Calculations on the cadmium gold oxide CdAu2O4 in #141 with r2SCAN+U yield a V/N of 16 A^3/atom.

With r²SCAN, we obtain for the gadolinium molybdenum oxide Gd2Mo4O15 in #2 a V/N of 15 A^3/atom. Experiment gives it a volume of 15.09 Å³/atom (296 K, diffraction).

Calculations on zinc-blende AlAs in F-43m with r²SCAN yield a V/N of 23 A^3/atom. Experiment gives it a volume of 22.67 Å³/atom (diffraction).

With r2SCAN+rVV10, we obtain for the potassium tin phosphide K2SnP2 in #72 a V/N of 31 A^3/atom.

Calculations on the yttrium bismuth oxide Y2Bi2O in #12 with r2SCAN+rVV10 yield a V/N of 26 A^3/atom.

Calculations on the scandium uranium oxide Sc2UO6 in #136 with HSE yield a V/N of 13 A^3/atom.

Calculations on Cu2CdSnSeS3 in #8 with HSEsol yield a V/N of 21 A^3/atom.

Calculations on ZnSeO3 in #62 with r²SCAN yield a V/N of 11 A^3/atom. In the lab, ZnSeO3 (Pbca) shows a volume of 13.40 Å³/atom (diffraction).

With r²SCAN, we obtain for Rh5Pt4 intermetallic in #139 a V/N of 14 A^3/atom.

With r²SCAN, we obtain for the indium telluride InTe5 in #2 a V/N of 41 A^3/atom.

With r²SCAN, we obtain for HfTeO5 in #15 a V/N of 12 A^3/atom.

With r2SCAN+rVV10, we obtain for the magnesium nickel bromide MgNiBr4 in #166 a V/N of 25 A^3/atom.